[r²SCAN] CdZnO2 (P3m1), Ag substituting for Cd (site 2 of 2), 1 in 8: net spin magnetization integrated over the cell = 1.062 μB, maximum local spin moment = 0.311 μB
[r²SCAN] trigonal iron thiogallate, atomically thin sheet, number of layers: 2: computed band-gap energy = 0.6 eV
[GGA-PBE] MgTiO3, (0001) film, about 9 Å thick, with Sn for the outermost Mg: conduction band minimum below the vacuum level = 2.8 eV
[r²SCAN+rVV10] HfZrCl8 (P2): computed band-gap energy = 4.0 eV
[GGA-PBEsol] vanadium dioxide(R), (001) facet, 5.6 Å slab: surface formation energy = 1.2 J m-2
[GGA-PBE] LaFe4Sb12 (Im-3), neutral B interstitial, 34-atom cell, from the pure elements: E_f = 1.7 eV
[r²SCAN] Ba3Ti2SnO9 (Cmm2), N on the O site (next to 2 Sn), doped with 11.1% nitrogen: net spin magnetization integrated over the cell = 1 μB, maximum local spin moment = 0.581 μB
[PET-OMat-S (machine-learned potential)] CsK3Ag2Bi2 (Pm): GH = 5.56 GPa, Hill-averaged Young's modulus = 14.69 GPa, highest Γ-point phonon frequency of the simulation cell = 154.0 cm⁻¹, formation energy referenced to the Cmcm phases of K2AgBi and Cs2AgBi = 11.32 meV/atom, Hill-averaged Poisson ratio = 0.321, longitudinal sound velocity vl (polycrystalline) = 2.139 km s⁻¹
[PW91] FeCoB (Fmmm), (110) surface, 7.1 Å film: work function φ = 4.5 eV
[PET-MAD-S 1.6 (machine-learned potential)] Ti4SiPd (P-6m2): mean atomic volume = 16 A^3/atom
[PBE+D3(BJ)] 2H-niobium disulfide: lattice parameter a = 3.303 Å, unit cell dimension c = 11.88 Å, theoretical density = 4.646 g cm⁻³, mean nearest-neighbour distance = 2.465 Å, average interlayer distance d = 5.940 Å [measured: a = 3.31, c = 11.89 Å (hexagonal, two-layer), density = 4.41 g/cm³ (hexagonal)]
[GGA-PBEsol] YPtCu4 (F-43m), neutral Cu-on-Y antisite defect, supercell size: 24 atoms, reference: pure elements (remark: doubtful: it includes the strain energy of another functional's geometry): E_f = 2.7 eV
[GGA-PBEsol] orthorhombic chromium monoboride, C on the B site, 1 of 12 replaced: lattice parameter a = 2.896 Å, b = 7.749 Å, unit cell dimension c = 2.883 Å, avg. dopant–NN distance (2 neighbors) = 1.724 Å, per-atom volume change ΔV/V0 = -0.638 %
[GGA-PBEsol] InSn (C2/m), (010) surface, 4.9 Å film: surface formation energy = 0.5 J m-2
[r²SCAN] SrCl2 (Pnnm), (100) surface, 13.2 Å film: computed band-gap energy = 5.7 eV [measured: bulk SrCl2 (Fm-3m): band gap = 7.5 eV (Cl K and L2)]
[GGA-PBEsol] Tl3VSe4 (I-43m), As substituting for Se, 1 in 16: substitutional energy = 2.0 eV
[LDA] Ca2N (dicalcium nitride) (R-3m), (11-20) facet, 8.9 Å slab: density of states within about 0.2 eV of the Fermi energy = 0.352 states/eV per atom
[GGA-PBE] A15 trichromium silicide, Ga on the Si site, doped with 12.5% gallium: density of states within about 0.4 eV of the Fermi energy = 0.710 states/eV per atom
[GGA-PBEsol] InGaSe2 (P-6m2), Zn substituting for In, 1 in 8 (remark: doubtful: it includes the strain energy of another functional's geometry): substitutional energy = 0.5 eV
[LDA] Si4CGe3 (Cm): density of states within about 0.2 eV of the Fermi energy = 0.090 states/eV per atom
[GGA-PBEsol] Li3Cd (Fm-3m): lattice parameter a = 6.565 Å
[r²SCAN] (001)-oriented scheelite hafnium germanate surface, 10.5 Å slab (remark: doubtful: it includes the strain energy of another functional's geometry): surface formation energy = 1.2 J m-2
[RPBE] CoZnAsBr (R3m): computed band-gap energy = 0.0 eV
[PET-OMat-S+D3(BJ) (machine-learned potential)] Mg3ZnO4 (Pm-3m), Cu on the Mg site, 1 of 12 replaced: substitutional energy = 5.3 eV